Calculated properties

r²SCAN run on Lu-Y-Co compound LuYCo4 in P-3m1 finished: largest atomic magnetic moment = 1.70 μB, volume magnetization μ_0M = 0.65 T, abs((N_↑ − N_↓)/(N_↑ + N_↓)) at E_F = 39 %, magnetic energy difference ΔE = E_other − E_FM (lowest-energy other order) = 53 meV per magnetic atom
r²SCAN run on gadolinium aluminum garnet (Gd3Al5O12) (remark: the magnetic order is undecided) finished: largest atomic magnetic moment = 6.87 μB, volume magnetization μ_0M = 0.00 T, magnetic energy difference ΔE = E_other − E_FM (lowest-energy other order) = -1 meV per magnetic atom
r²SCAN run on K4RuGe (potassium ruthenium germanide) in P4/nmm finished: largest atomic magnetic moment = 0.06 μB, volume magnetization μ_0M = 0.01 T, abs((N_↑ − N_↓)/(N_↑ + N_↓)) at E_F = 2 %
r²SCAN run on Fe3Co9Si3B in I4mm finished: largest atomic magnetic moment = 2.96 μB, volume magnetization μ_0M = 1.41 T, abs((N_↑ − N_↓)/(N_↑ + N_↓)) at E_F = 28 %, magnetic energy difference ΔE = E_other − E_FM (lowest-energy other order) = 106 meV per magnetic atom
r²SCAN run on AgMnSe2 (silver manganese selenide) in Cm finished: largest atomic magnetic moment = 3.96 μB, volume magnetization μ_0M = 0.54 T, abs((N_↑ − N_↓)/(N_↑ + N_↓)) at E_F = 100 %, magnetic energy difference ΔE = E_other − E_FM (lowest-energy other order) = 15 meV per magnetic atom
r2SCAN+U+rVV10 run on O1-CoO2 in P-3m1 (remark: the magnetic order is undecided) finished: largest atomic magnetic moment = 1.04 μB, volume magnetization μ_0M = 0.00 T
r2SCAN+U run on YTiO3 (yttrium titanium oxide) in P1 finished: largest atomic magnetic moment = 0.37 μB, volume magnetization μ_0M = 0.00 T, magnetic energy difference ΔE = E_other − E_FM (lowest-energy other order) = -8 meV per magnetic atom [observed: YTiO3 (Pnma): ordered moment 0.753 μB (for Ti, 2 K, neutron powder diffraction), saturation moment per atom 0.166 μB (single crystal)]
r²SCAN run on MnPd5 in Cmmm (remark: the magnetic order is undecided) finished: largest atomic magnetic moment = 4.18 μB, volume magnetization μ_0M = 0.72 T, abs((N_↑ − N_↓)/(N_↑ + N_↓)) at E_F = 28 %, magnetic energy difference ΔE = E_other − E_FM (lowest-energy other order) = 4 meV per magnetic atom
r2SCAN+U run on MgFe2PtO6 in R3 finished: largest atomic magnetic moment = 3.94 μB, volume magnetization μ_0M = 0.00 T, magnetic energy difference ΔE = E_other − E_FM (lowest-energy other order) = -142 meV per magnetic atom
r2SCAN+U run on Mg15CoO16 in P4/mmm finished: largest atomic magnetic moment = 2.57 μB, volume magnetization μ_0M = 0.00 T, magnetic energy difference ΔE = E_other − E_FM (lowest-energy other order) = -68 meV per magnetic atom
r²SCAN run on Cu3NiSiS5 in P1 finished: largest atomic magnetic moment = 1.20 μB, volume magnetization μ_0M = 0.00 T, abs((N_↑ − N_↓)/(N_↑ + N_↓)) at E_F = 0.00 %, magnetic energy difference ΔE = E_other − E_FM (lowest-energy other order) = -28 meV per magnetic atom
r²SCAN run on Ag2CuF8 in P21/c finished: largest atomic magnetic moment = 0.92 μB, volume magnetization μ_0M = 0.08 T, magnetic energy difference ΔE = E_other − E_FM (lowest-energy other order) = 12 meV per magnetic atom